DFT results

Calculations on K2BaSb2O7 (I4/mmm) with DFT-r2SCAN yield a bulk modulus of 97 GPa. Calculations on C$_4$OsSc$_3$ (Immm, No. 71) with DFT-r2SCAN yield a formation energy of -0.6 eV/atom. With DFT-r2SCAN, we obtain for Al$_2$CuTc (P4/mmm, No. 123) a volume of 13 Å³/atom. Experiment gives PdSbSc (F-43m) a band gap of 0.23 eV. With DFT-HSE06, we obtain for half-Heusler PdSbSc (F$\bar{4}$3m, No. 216) a calculated band gap of 0.5 eV.